compound; space group; theory; result; experiment
TlMg(SO4)2; R-3; r2SCAN; "E above hull 78 meV per atom; cohesive energy (E_coh) 4.34 eV atom⁻¹; mass density 4.80 g/cm³; spin-orbit-corrected formation energy per atom -1.626 eV atom⁻¹"; -
Mg5Pd4Pt; P4/mmm; r2SCAN; DOS at the Fermi level 0.32 per eV per atom; -
Mn3Cr2Ti(PO4)6; P1; r²SCAN+U; "electric field gradient Vzz at Ti 0.99 ×10²¹ V/m²; asymmetry parameter η of the Ti EFG tensor 0.56; magnitude of CQ(Ti) 5.93 MHz; highest Ti NQR frequency 1.23 MHz"; -
Cs2CeHg2S5; P2/c; r²SCAN+rVV10; total magnetic moment per atom 0.00 Bohr magnetons per atom; -
ZrAgAu; P-6m2; r2SCAN; "hyperbolic bandwidth 0.00 eV; avg. Im ε_inter for λ from 800 to 2500 nm 27"; -
RaMnPoO6; P312; HSE06; "calculated minimum direct band gap 2.97 eV; calculated fundamental gap including spin–orbit effects 2.92 eV"; -
HfTiPd4Al2; P-6m2; r2SCAN; ρ × λ (worst axis) 19.0 ×10⁻¹⁶ Ω m²; -
C16H12CdN6O4; C2/c; r²SCAN+rVV10; C46 -2.9 GPa; -
yttrium nitrate (Y(NO3)3); P2_1/c; r²SCAN+rVV10; "effective mass of electrons in the layer plane 2.9 mₑ; density of states effective mass for electrons 3.5 mₑ; Nc at 300 K 1.7e+20 per cm³; energy separation to the next conduction band 0.06 eV; hole effective mass 13 mₑ; hole eff. mass (in-plane) 10 mₑ"; -
K2Na3I5; C2/m; r²SCAN+rVV10; "shortest Na–I bond length 3.04 angstrom; shortest K–I bond length 3.54 angstrom"; -
ScGa3; R-3m; r2SCAN; calculated bandgap 0.00 eV; ScGa3 (Pm-3m): band gap = 0 eV (a metal, no gap)
Ca2Cu5Au5; Pmmm; r2SCAN; "mean atoms-in-molecules (AIM) charge on Ca 1.47 e; mean atoms-in-molecules (AIM) charge on Cu 0.07 e; mean atoms-in-molecules (AIM) charge on Au -0.66 e"; -
Sc3Ni2Cu3; P-62m; r2SCAN; B0 108 GPa; -
VCr2Ru; F-43m; r2SCAN; "per-atom electron population of the occupied V(3d) states 3.9; occupied V 3d band center relative to the Fermi level -2.26 eV; per-atom electron population of the occupied Cr(3d) states 5.0; occupied Cr 3d band center relative to the Fermi level -2.50 eV; per-atom electron population of the occupied Ru(4d) states 7.3; occupied Ru 4d band center relative to the Fermi level -3.38 eV"; -
Rb3BeH5; I4/mcm; r2SCAN; "effective mass of electrons in the (001) plane 1.5 mₑ; electron effective mass along the c axis 0.57 mₑ"; -
CoZr6Cl15; Im-3m; r²SCAN + spin-orbit coupling; Eg (r2SCAN+SOC) 1.33 eV; -
MgZnMoO4; Imma; r²SCAN+U; mass density 5.31 g/cm³; -
Cs2PdF5; P4/mmm; HSE06; largest magnitude of the magnetisation integrated over one Pd-centred atomic sphere 0.56 μB; -
Ti5MnRu4; P4/mmm; r2SCAN; "unscreened free-electron (Drude) plasma energy 4.25 eV; minimum unscreened plasma energy over polarizations 3.57 eV; energy of the lowest plasmon mode 10.81 eV; solar-weighted absorptance of an optically thick sample 43 %; visible transmittance T_vis at a film thickness of 10 nm 12 %; hyperbolic bandwidth 0.00 eV"; -
BiGaTi2S6; P2_1/m; r2SCAN; "μ0M 0.11 T; spin polarization at the Fermi level 100 %"; -
Tl2AgMnBr6; C2/m; r²SCAN+U+rVV10; total magnetic moment per atom 0.40 Bohr magnetons per atom; -
Ti8VGe2; C2/m; r2SCAN; "electric field gradient Vzz at V 3.93 ×10²¹ V/m²; asymmetry parameter η of the V EFG tensor 0.18; magnitude of CQ(V) 4.94 MHz; highest V NQR frequency 1.05 MHz; electric field gradient Vzz at Ge 4.47 ×10²¹ V/m²; asymmetry parameter η of the Ge EFG tensor 0.31"; -
KScP2S6; Fdd2; r²SCAN+rVV10; "per-atom electron population of the occupied K(3p) states 6.0; VBM-referenced center of mass of the occupied K 3p partial DOS -12.32 eV; per-atom electron population of the occupied Sc(3d) states 1.6; per-atom electron population of the occupied P(3p) states 2.9; per-atom electron population of the occupied S(3p) states 4.6; VBM-referenced center of mass of the occupied S 3p partial DOS -1.90 eV"; -
Na3CrNp2S6; C2/m; r2SCAN; conduction-band effective mass 2.00 mₑ; -